Calculated properties

PBE gives AuAgIn8 (C222) a V/N of 25.9 A^3/atom.
PBE predicts that MgFe2O4 (I41/amd) has a volumetric mass density of 4.321 g/cc, an average nearest-neighbour interatomic distance of 2.005 Å, a lattice parameter along the a axis of 5.962 Å, a lattice constant c of 8.649 Å and an average distance from the Fe site to its 4 nearest neighbors of 2.023 Å. When MgFe2O4 (spinel, Fd-3m) is measured, the density is 4.518 g/cm³ (X-ray density).
PBEsol predicts that Al<sub>2</sub>CoCu (No. 225) has a V/N of 12.1 A^3/atom.
CHGNet 0.3.0 (machine-learned potential) gives NbMo<sub>2</sub>TiO<sub>8</sub> (No. 71) (remark: doubtful: it relaxed to a cell whose proportions differ from the given one's by over 8%) a lowest optical phonon frequency at Γ (imaginary shown as negative) of -206.9 cm^-1.
HSE06@PBE gives Ge3Si7 (Cm) a calculated direct band gap of 1.387 eV.
r²SCAN gives SnSi<sub>2</sub>Ge<sub>3</sub> (No. 156) a V/N of 23.6 A^3/atom.
PET-OMat-S (machine-learned potential) predicts that NiCo<sub>4</sub>Si<sub>10</sub> (No. 87) ((001) in-plane biaxial strain of -1.5%) has a ΔE vs. the undeformed cell of 3.856 meV per atom and a mean in-plane normal stress in the tension-positive convention of -3.145 GPa.
PBEsol gives nickel an elastic modulus C<sub>44</sub> of 153.4 GPa, a highest spin moment of any atom of 0.659 Bohr magnetons, a polycrystalline transverse sound velocity of 3.436 km s⁻¹ and a Debye temperature (elastic) of 523.1 K. Measurements on it find a C44 of 124.2 GPa (single crystal, 298 K), an ordered moment of 0.6 μB (for Ni, reduced to saturation at 0 K), a transverse speed of sound of 3 km/s (polycrystal, 295 K) and a Debye temperature of 390 K (bulk value).